Within MACE-MPA-0 (machine-learned potential), TaTiW6 (space group P4/mmm) is found to have a lowest optical phonon at the zone centre (negative if imaginary) of 127.4 cm⁻¹. CdHg3Se3Te (space group R3m) was studied in HSE12+SOC, where its volume equals 30 Å³/atom. CsRbAlGaS4 (space group C2) was studied in DFT (PBEsol), where its static dielectric constant equals 9. Within r2SCAN meta-GGA, InAlP2 (space group P3m1) (P = 2 GPa) is found to have a lattice constant a of 3.974 Å, a lattice constant c of 6.561 Å, a density of 3.771 g/cm³, a mean distance to the nearest neighbour of 2.396 Å, a shortest distance from P to its first shell of neighbours of 2.347 Å and a longest distance from P to its first shell of neighbours of 2.537 Å. Within DFT (PBEsol), AgGa3As2Te2 (space group P-4m2) is found to have a volume of 26 Å³/atom. NaLi2YP2 (space group P-3m1) was studied in DFT (PBEsol), where its bulk modulus equals 48 GPa. Within HISS, Pt2Si (space group I4/mmm) is found to have a lowest optical phonon at the zone centre (negative if imaginary) of 146.5 cm⁻¹. SrCu2Cd (space group R-3m) was studied in N12, where its volume equals 22 Å³/atom. Within HSE06 hybrid DFT, Si5C (space group P3m1) (P = 6 GPa) is found to have a lowest optical phonon at the zone centre (negative if imaginary) of 98.95 cm⁻¹. La2Pd2PBiO2 (space group P4mm) (P = 2.5 GPa) was studied in r2SCAN meta-GGA, where its volume equals 19 Å³/atom. Na6OS2 (space group P-3m1) was studied in r2SCAN+D4, where its hole mass (harmonic mean over directions) equals 0.946 m_e. Within rVV10, MnC2N2S2 (space group P-1) is found to have a volume of 18 Å³/atom. In experiments on MnC2N2S2 (C2/m), the volume is 18.02 Å³/atom (2 K, diffraction). Y2ZrScSn4 (space group Cm) was studied in vdW-DF-cx, where its formation energy equals -0.7 eV/atom. RbNa2H2F (space group I4/mmm) was studied in rSCAN, where its mean electron effective mass equals 1.14 m_e. Within HSE06+D3(BJ), 2H-NbS2 (under biaxial strain of +1.2% in the (0001) plane) is found to have a density of states within about 0.2 eV of the Fermi level of 0.747 states/eV per atom, an energy relative to the unstrained cell of 4.619 meV/atom and a mean in-plane stress, positive in tension of 3.148 GPa. Zn2SeS (space group Cm) was studied in Stillinger-Weber (force field), where its volume equals 21 Å³/atom. Within DFT (PBEsol), Sr3SbBr3 (space group Pm-3m) is found to have an elastic constant C44 of 11.28 GPa, a Poisson's ratio (Hill average) of 0.246, a longitudinal speed of sound in a polycrystal of 3.583 km/s, a transverse speed of sound in a polycrystal of 2.078 km/s and an elastic Debye temperature of 206.7 K. Within HSE06+D3(BJ), In4Se3S (space group R3m) is found to have a lowest optical phonon at the zone centre (negative if imaginary) of 22.91 cm⁻¹. Within PBEsol on HSE06 bands with spin–orbit coupling, alpha-AgGaO2 (space group R-3m) is found to have an electron mobility at 300 K (mean over directions) of 250.7 cm²/(V s), an electron mobility at 300 K (in the basal plane) of 197.2 cm²/(V s), an electron mobility at 300 K (along c) of 357.6 cm²/(V s), an electron mobility at 300 K (along the stress) of 197.2 cm²/(V s), an electron mobility at 300 K (across the stress, on average) of 277.4 cm²/(V s) and a hole mobility at 300 K (mean over directions) of 28.26 cm²/(V s). Within DFT (PBEsol), Cd4S2TeSe (space group I-4m2) is found to have a volume of 22 Å³/atom. Within HSE06+D3(BJ), In3GaTe2SeS (space group Cm) is found to have a bulk modulus of 28 GPa. Within DFT (PBEsol), BaGeF4 (space group P4/mmm) (remark: doubtful: the cell is unstable against strain in DFT) is found to have an elastic constant C11 of 109.3 GPa, an elastic constant C12 of 57.57 GPa, an elastic constant C13 of 54.40 GPa, an elastic constant C33 of 135.2 GPa, an elastic constant C44 of -10.91 GPa and a shear modulus (Hill average) of 16.00 GPa. Within HSE06 hybrid DFT, Fr2K2OBrCl (space group I4mm) is found to have a highest zone-centre vibration of the computed cell of 245.9 cm⁻¹ and an energy of mixing from Fr2K2OBr2 and Fr2K2OCl2 in the I4/mmm structure of 1.295 meV/atom. Mg5PdAl (space group P4/mmm) (at the lattice parameters of Mg5PdIn) was studied in rev-vdW-DF2, where its density of states within about 0.2 eV of the Fermi level equals 0.329 states/eV per atom. Within r2SCAN meta-GGA, Hf2GaC (space group R-3m) is found to have a resistivity from phonons at 300 K (in the basal plane) of 13.57 μΩ cm, a resistivity from phonons at 300 K (along c) of 44.68 μΩ cm, an electron-phonon coupling constant λ of 0.317 and an electrons' mean free path at 300 K of 10.00 nm. Within PBEsol+SOC, Au7Ge (space group Fm-3m) is found to have a density of states within about 0.2 eV of the Fermi level of 0.297 states/eV per atom. Within r2SCAN meta-GGA, ScHf2Zr2 (space group C2/m) is found to have a mean distance from Zr to its 12 nearest neighbours of 3.198 Å and a mean distance from Hf to its 12 nearest neighbours of 3.188 Å. RbNaTeI6 (space group P312) was studied in PET-MAD-S 1.6 (machine-learned potential) (remark: doubtful: it relaxed to a cell whose proportions differ from the given one's by over 8%), where its formation energy equals -1.0 eV/atom. MgNb2O6 (space group C2/m) was studied in r2SCAN+D3(BJ), where its hole mass (harmonic mean over directions) equals 2.386 m_e. Within r2SCAN meta-GGA, Pd3HfSe5 (space group R3) is found to have a lowest optical phonon at the zone centre (negative if imaginary) of 63.90 cm⁻¹. Sc3Se2O2 (space group C2/m) was studied in r2SCAN meta-GGA, where its formation energy equals -2.6 eV/atom. In2Bi2Se5 (space group P-3m1) was studied in SevenNet-0+D3(BJ) (machine-learned potential), where its elastic constant C44 equals 16.81 GPa and its Poisson's ratio (Hill average) equals 0.368.